formula & symmetry & case & functional & remark & calculated E_gap [eV] & experiment \\
\hline
AgCuAl2S4 & #121 & - & DD-r²SCANH & - & 2.95 & - \\
V10NbW & C2/m & C2/m order & HSEsol & - & 0.00 & - \\
Sn3HgZn3S7 & #160 & - & OFR2 & doubtful: the gap is so narrow that the bands may be crossed or inverted & 0.11 & - \\
GdCo2Ge2 & #139 & sheared by +4.5% between the [001] and [100] axes & PBEsol+U & - & 0.00 & - \\
Rb2TaSBr5 & #107 & using the Cs2TaSBr5 cell parameters & GW (G0W0@r²SCAN) & - & 4.15 & - \\
TaTiWMo5 & #107 & - & HSE06 & - & 0.00 & - \\
RuNi2Pt2Pd & #123 & (001) biaxial strain, ε = +1% & r²SCAN & doubtful & 0.00 & - \\
Lu3O4At & #123 & - & LC-ωPBE & - & 7.98 & - \\
orthorhombic WO3 & #60 & under biaxial strain of -3% in the (001) plane, other dimensions fixed & r²SCAN & - & 2.12 & unstrained WO3 (P21/c): band gap = 2.6 eV \\
AsS & #15 & P = 3 GPa & r²SCAN0 & - & 2.48 & AsS (P21/c) at ambient pressure: band gap = 2.4 eV (single crystal, photoconductivity threshold) \\
K6O2ClBr & #65 & - & DD-PBE0 & - & 3.74 & - \\
Sr2AsI & #166 & - & RS-DDH & - & 2.59 & - \\